Simulation summary

Compound & Space group & Method & Result & observed \\
\hline
CdI2-type NiO$_2$ & - & r2SCAN+U+rVV10 & compression modulus 85 GPa & - \\
monoclinic Na$_2$Ni$_3$(PO$_4$)$_2$(OH)$_2$ & C2/m, No. 12 & r2SCAN+U & magnetic moment per atom 0.00 μ_B/atom & - \\
monoclinic double perovskite Sr$_2$MnTeO$_6$ & - & r2SCAN+U & magnetic moment per atom 0.00 μ_B/atom & - \\
monoclinic ZrCl$_4$(111) surface & P2/c, No. 13 & r2SCAN+rVV10 & surface energy per unit area 0.19 J m-2 & - \\
orthorhombic NbNiSi & Pnma, No. 62 & DFT-r2SCAN & E$_{form}$ -0.76 eV/atom & - \\
La3SiSb & Pnma & r2SCAN+rVV10 & modulus of elasticity in shear 27 GPa; Young modulus 70 GPa & - \\
four-layer hexagonal BaRuO$_3$ & - & DFT-r2SCAN & magnetic moment per atom 0.00 μ_B/atom & BaRuO3 (3C cubic perovskite, Pm-3m): saturation moment per atom = 0.16 μB \\
monoclinic Na$_3$YCl$_6$ & - & r2SCAN+rVV10 & E$_{form}$ -2.37 eV/atom & - \\